Computed values

NbW3Se8 (Imm2), at 4 GPa by PBE+D3(BJ) -> mean atomic volume 18.9 Å3/atom
LiBiHf2O6 (P4/mmm) by DFT (PBE) -> mean atomic volume 13.9 Å3/atom
CdMgSSe (P3m1), +0.75% biaxial strain in the (0001) plane by PET-MAD-S 1.6 (machine-learned potential) -> mean atomic volume 26.0 Å3/atom
FeCu3Co4Mn4Ni4 (I4mm) by DFT (PBE) -> magnetization M 1.31 μB/atom
In2GaN3 (Cm), -0.5% biaxial strain in the (010) plane by DFT (PBEsol) -> strain energy 0.650 meV per atom, mean in-plane stress σ_∥ (positive = tensile) -1.352 GPa
fluorite calcium fluoride, -0.5% uniaxial strain along [001] by MACE-MPA-0 (machine-learned potential) -> lowest q = 0 optical phonon frequency ν_opt (minus sign if imaginary) 210.8 cm⁻¹
Ga3PAs2 (P3m1) by optB88-vdW -> electron effective mass 0.08 m0
cubic strontium titanate (Pm-3m), +1% uniaxial strain along [001] by PET-OMat-S (machine-learned potential) -> mean atomic volume 12.3 Å3/atom; vs measured: unstrained SrTiO3 (Pm-3m): volume 11.91 Å³/atom (diffraction)